{"compound": "trigonal MgCd₂Hg₃Te₆", "space_group": "P3m1, #156", "method": "DFT (PBEsol)", "cell volume per atom [A^3/atom]": 34}
{"compound": "orthorhombic HfZr₂O₆", "space_group": "Immm, #71", "system": "under 5 GPa pressure", "method": "MACE-MPA-0 (machine-learned potential)", "cell volume per atom [A^3/atom]": 11}
{"compound": "hcp Ru", "space_group": "P6₃/mmc, #194", "system": "biaxially strained by -3.6% in the (112̄0) plane", "method": "EAM (force field)", "cell volume per atom [A^3/atom]": 13, "experiment": "unstrained Ru (P63/mmc): volume 13.55 Å³/atom (diffraction)"}
{"compound": "tetragonal ZrTi₂N₃", "space_group": "I4/mmm, #139", "system": "biaxially strained by -1% in the (001) plane", "method": "DFT (PBEsol)", "cell volume per atom [A^3/atom]": 10}
{"compound": "fcc Rh", "system": "under 15 GPa pressure", "method": "GFN1-xTB (tight binding)", "cell volume per atom [A^3/atom]": 13, "experiment": "Rh (Fm-3m) at ambient pressure: volume 13.75 Å³/atom (diffraction)"}
{"compound": "tetragonal NaBr₂Cl", "space_group": "P4/mmm, #123", "method": "PET-MAD-S 1.6 (machine-learned potential)", "cell volume per atom [A^3/atom]": 33}
{"compound": "monoclinic LiNiGe₃O₈", "space_group": "Pc, #7", "method": "PBE+U", "cell volume per atom [A^3/atom]": 14}
{"compound": "cubic Pb₂TiSnO₆", "space_group": "Fm3̄m, #225", "method": "DFT (PBEsol)", "cell volume per atom [A^3/atom]": 13}